crystal & space group & system & theory & remark & result & experiment \\
\hline
Ga6P2NAs3 & P31m & - & DFT (PBE) & - & atomic volume 20.4 Å3/atom & - \\
ordered Sn$_{0.5}$Si$_{0.5}$O$_{2}$ & Cmmm & - & MACE-MPA-0 (machine-learned potential) & without LO-TO splitting & highest optical phonon frequency at Γ 816 cm-1 & - \\
Sc$_{2}$BiFeO$_{6}$ & R3 & (11$\bar{2}$0)-plane biaxial strain: +4.5%, cell clamped out of plane & DFT (PBEsol) & - & mean distance to the closest neighbouring atom 2.057 Å; shortest bond length from Bi to its first coordination sphere 2.325 Å; longest Bi bond length in the first coordination shell 2.500 Å & - \\
Cd$_{6}$S$_{3}$Se$_{2}$Te & Cm & - & PET-OMat-S (machine-learned potential) & - & polycrystalline shear modulus in the Voigt-Reuss-Hill approximation 15.72 GPa; Hill Young's modulus E$_{H}$ 42.36 GPa & - \\
ordered InSe$_{0.75}$S$_{0.25}$ & P3m1 & - & PBE+D4 & - & harmonic mean of the directional hole effective masses 0.136 m_e & - \\
1T-SnSe$_{2}$ & - & (0001)-plane biaxial strain: -1.5%, cell clamped out of plane & DFT (LDA) & - & strain energy per atom 5.302 meV atom⁻¹; half-trace of the in-plane stress tensor (compression negative) -2.372 GPa & - \\
antifluorite Mg$_{2}$Sn & - & - & DFT (PBE) & without LO-TO splitting & highest optical phonon frequency at Γ 230 cm-1 & highest zone-centre phonon = 221 cm⁻¹ (antifluorite, ceramic, 300 K, Raman spectroscopy) \\
V$_{2}$InC & P6$_{3}$/mmc & - & PW91 & - & atomic volume 13.5 Å3/atom & - \\
ScGaO3 & P63/mmc & - & DFT (PBE) & - & atomic volume 11.4 Å3/atom & - \\
wurtzite AlSb & - & - & DFT (LDA) & - & transverse sound velocity v$_{t}$ of the polycrystalline aggregate 2.690 km s⁻¹; Debye characteristic temperature from elastic data 292.0 K & AlSb (F-43m): transverse speed of sound = 2.84 km/s, Debye temperature = 292 K \\
In6TeSSe4 & - & sheet, +0.8% uniaxial strain in its plane, at right angles to a shortest lattice vector & PBE+rVV10L & doubtful & conduction band minimum below the vacuum level 4.39 eV & - \\
Li$_{2}$PbSi & P6$_{3}$/mmc & - & DFT (PBEsol) & - & lowest q = 0 optical phonon frequency ν$_{opt}$ (minus sign if imaginary) -95.15 cm-1 & - \\